DFT results

crystal; symmetry; case; method; remark; result; observed
barium magnesium fluoride (BaMgF₄); P4/mmm; -; r²SCAN; -; calculated smallest direct gap 6.056 eV; BaMgF4 (Cmc21): optical gap 9.5 eV (absorption onset from transmission and excitation spectra)
WMoS₃Se; P3m1; -4.5% [0001] uniaxial strain, lateral dimensions fixed; PBE+D3(BJ); doubtful; static dielectric constant 14.1; -